Tl4Cu2Fe4O9 (space group P-1)
functional: r2SCAN+rVV10
mean atomic volume: 16.1 A^3/atom

AgTiF5 (space group Imma)
functional: DFT (r2SCAN)
mean atomic volume: 17.2 A^3/atom

NaBrO4 (space group Cmcm)
functional: DFT (PBE)
mean atomic volume: 16.2 A^3/atom

monoclinic FeCoO2 (space group C2/m, no. 12)
functional: PBE+U
mean atomic volume: 10.3 A^3/atom

tetragonal Fe2PrSi2 (space group I4/mmm, no. 139), spin-unpolarized
functional: DFT (r2SCAN)
mean atomic volume: 15.9 A^3/atom
expt.: Fe2PrSi2 (I4/mmm): volume 16.21 Å³/atom (diffraction)

rhombohedral Al7Cd2La3 (space group R-3m, no. 166)
functional: DFT (r2SCAN)
mean atomic volume: 21.9 A^3/atom

Ag2RuTaO6 (space group P21/c)
functional: DFT (r2SCAN)
mean atomic volume: 11.6 A^3/atom

hexagonal Al5NiY3 (space group P-62m, no. 189)
functional: DFT (r2SCAN)
mean atomic volume: 20.0 A^3/atom

CoBeB (space group Fmmm)
functional: DFT (r2SCAN)
mean atomic volume: 7.8 A^3/atom

monoclinic MnFeO4H2 (space group P21, no. 4)
functional: r2SCAN+U
mean atomic volume: 8.5 A^3/atom

tetragonal BiTlO2 (space group I-4, no. 82)
functional: DFT (PBEsol)
mean atomic volume: 23.6 A^3/atom

tetragonal Ga2AuCuHf2 (space group P-4m2, no. 115)
functional: DFT (PBE)
mean atomic volume: 19.2 A^3/atom